Simulation summary

[HSE06] Nb3Mo2Ru intermetallic (space group Cmmm), +1.5% biaxial strain parallel to (001): density of states within about 0.4 eV of the Fermi level = 0.444 states/eV per atom
[r²SCAN] CaCu4P2 (calcium copper phosphide) (space group R-3m): density of states within about 0.2 eV of the Fermi level = 0.179 states/eV per atom
[PBEsol] Mn2CoAl3 (space group P4/mmm): density of states within about 0.2 eV of the Fermi level = 0.470 states/eV per atom, spin polarisation near the Fermi level = -28.45 %, shear modulus (Hill average) = 96.14 GPa, Young's modulus (Hill average) = 237.9 GPa, elastic constant C11 = 311.4 GPa, elastic constant C12 = 71.35 GPa
[PBEsol+DMFT] Mn2RuAuSb2 (manganese ruthenium gold antimonide) (space group P-4m2), under uniaxial strain of +3% in the [110] direction: largest lasting moment of a d shell in the paramagnet = 3.780 μB, largest instantaneous moment of a d shell = 3.894 μB
[MS2] Zn2Pb2SSe2Te (space group Amm2) (remark: doubtful): mean electron mass = 0.33 m_e
[rVV10] CH7N7O4 (space group Pc), at 4.5 GPa: volume = 7.8 Å³/atom; vs experimental value: CH7N7O4 (Pc) at ambient pressure: volume 9.59 Å³/atom (293 K, diffraction)
[HSE06+D3] H6SeSBr2 (space group R3m), -0.5% biaxial strain parallel to (0001): lattice constant a = 5.526 Å, lattice constant c = 18.73 Å, density = 2.785 g/cm³, mean distance to the nearest neighbour = 1.607 Å, shortest distance from Br to its first shell of neighbours = 2.226 Å, longest distance from Br to its first shell of neighbours = 2.265 Å
[r²SCAN] MgMn2Hg2Te5 (magnesium manganese mercury telluride) (space group Imm2): largest spin moment on one atom = 4.424 μB
[SevenNet-l3i5 (machine-learned potential)] MoMnIrGe (molybdenum manganese iridium germanide) (space group F-43m), under uniaxial strain of +2% in the [001] direction: volume = 14.2 Å³/atom
[optB86b-vdW] LaIr2Zn2 intermetallic (space group I4/mmm): density of states within about 0.2 eV of the Fermi level = 0.434 states/eV per atom
[HSE06+D3] C3H9ClSi (space group P21/m), +5.4% [001]/[010] shear strain: mean electron mass = 0.55 m_e
[MACE-MPA-0 (machine-learned potential)] CdHg3STe3 (space group Amm2), +1% biaxial strain parallel to (001): energy relative to the unstrained cell = 0.761 meV/atom, mean in-plane stress, positive in tension = 0.356 GPa